PET-MAD-S 1.6 (machine-learned potential) run on ZnGeN₂ (space group R3m) (remark: without LO-TO splitting) finished: highest-frequency Γ mode without LO–TO splitting = 800 cm-1; vs experiment: ZnGeN2 (Pna21): highest zone-centre phonon 785.9 cm⁻¹ (single crystal, polarized micro-Raman)
WC run on FeSe (space group P6₃/mmc), 3 GPa (remark: doubtful; without LO-TO splitting) finished: highest-frequency Γ mode without LO–TO splitting = 224 cm-1
GGA-PBE run on B₂NP (space group R3m) (remark: without LO-TO splitting) finished: highest-frequency Γ mode without LO–TO splitting = 971 cm-1
GGA-PBE run on hcp Ge (space group P63/mmc) (remark: without LO-TO splitting) finished: highest-frequency Γ mode without LO–TO splitting = 111 cm-1; vs experiment: Ge (P63/mmc): highest zone-centre phonon 299.4 cm⁻¹ (nanostructure, doped, polarised micro-Raman at room temperature)
PET-OMAD-S (machine-learned potential) run on WTeReSe9 (space group P3m1) (remark: without LO-TO splitting) finished: highest-frequency Γ mode without LO–TO splitting = 292 cm-1
GGA-PBEsol run on HfSiO₄ (space group Cmmm) (remark: without LO-TO splitting) finished: highest-frequency Γ mode without LO–TO splitting = 853 cm-1; vs experiment: HfSiO4 (I41/amd): highest zone-centre phonon 1022 cm⁻¹ (powder, Raman spectroscopy)
PET-OMat-S (machine-learned potential) run on WSiC₂ (space group P6₃mc), (0001) biaxial strain, ε_∥ = +3%, ε_⊥ = 0 (remark: without LO-TO splitting) finished: highest-frequency Γ mode without LO–TO splitting = 689 cm-1
LDA run on D022 NbAl₃ (space group I4/mmm) (remark: without LO-TO splitting) finished: highest-frequency Γ mode without LO–TO splitting = 363 cm-1